First-principles data

Compound	Space group	Case	experiment	Theory	Remark	Calculated electronic band gap [eV]
TaNb4P5	P-6m2, no. 187	+2% biaxial strain in the (0001) plane	-	HSE06	-	0.00
TaNb2TiN4	R3m, no. 160	-	-	LAK	-	0.00
Mg3ZnO4	Cmmm, no. 65	-	-	PBE	-	3.24
zirconium titanate (ZrTiO4)	P2_12_12, no. 18	-0.5% biaxial strain in the (010) plane	unstrained ZrTiO4 (alloy, Pbcn): band gap 3.65 eV (diffuse reflectance at room temperature)	GLLB-SC	-	4.83
YScAlN3	P3m1, no. 156	-2.4% uniaxial strain along [1-100]	-	GW (G0W0@LDA)	-	1.07
CdTeO4	F-43m	at 1.5 GPa	-	r2SCAN	-	2.68
Sc5AlN6	C2/m	+0.75% uniaxial strain along [100]	-	LDA	doubtful: the gap is so narrow that the bands may be crossed or inverted	0.06
diamond cubic silicon	-	-	band gap 1.1 eV (diamond structure, 0 K)	r2SCAN	-	0.80
CaHf2O5	Cmcm, no. 63	-	-	LDA	-	4.71
α-quartz BeF2	P3121	+0.75% biaxial strain in the (0001) plane	-	HSE06@PBE	-	10.64
tetradymite-type Sb2SeTe2	R-3m	-0.8% biaxial strain in the (0001) plane	unstrained Sb2SeTe2 (R-3m): band gap 0.34 eV (296 K, optical transmission)	LAK	doubtful: so small a gap may close between the k-points	0.05
Ni5In4Sn	Cm, no. 8	-	-	PBEsol	-	0.00
rock-salt lithium chloride	-	-	band gap 9.4 eV (rock salt, mostly low-temperature values)	GW (G0W0@PBE)	-	9.24
SnBiSbS4	-	2D sheet	-	HSE06@PBE	-	1.01
NbNiGe2Si2	C2, no. 5	-	-	PBE	-	0.00
PbSiC2	P3m1	-	-	PBE+D3(BJ)	-	0.22